First-principles data

KThCl5 (space group C2/c)
functional: HSE06
calculated band gap E_g: 5.9 eV

NaLi2CuS2 (space group Ibam)
functional: HSE06
calculated band gap E_g: 3.5 eV

barium ditelluride (space group No. 62)
functional: HSE06
calculated band gap E_g: 0.9 eV

NaLaP4O12 (space group No. 14)
functional: HSE06
calculated band gap E_g: 7.7 eV

PuHBr2 (space group No. 160)
functional: HSE06
calculated band gap E_g: 3.2 eV

Na2ErYSe4 (space group No. 10)
functional: HSE06
remark: 4f levels left out
calculated band gap E_g: 2.7 eV

nickel ditelluride (space group No. 186)
functional: r²SCAN+rVV10
calculated band gap E_g: 0.0 eV
expt.: NiTe2 (P-3m1): band gap = 0 eV (a metal, no gap)

Nb2VRu5 (space group No. 55)
functional: r2SCAN
calculated band gap E_g: 0.0 eV

Na4ZnAs2 (space group No. 166)
functional: HSE06
calculated band gap E_g: 1.2 eV

cubic yttrium sesquioxide
functional: GW (G0W0@r²SCAN)
calculated band gap E_g: 6.2 eV
expt.: band gap = 5.6 eV (approximate value)

CaEu2MoO6 (space group No. 14)
functional: HSE06
calculated band gap E_g: 0.2 eV

Lu5Y3O12 (space group No. 24)
functional: HSE06
calculated band gap E_g: 5.5 eV

Rh2HfSn (space group Fm-3m)
functional: r2SCAN
calculated band gap E_g: 0.0 eV

AuTlSb (space group No. 33)
functional: HSE06
calculated band gap E_g: 0.0 eV

NaSn4(PO4)3 (space group No. 161)
functional: HSE06
calculated band gap E_g: 4.8 eV

TlCdCoCl5 (space group No. 15)
functional: HSE06
calculated band gap E_g: 4.0 eV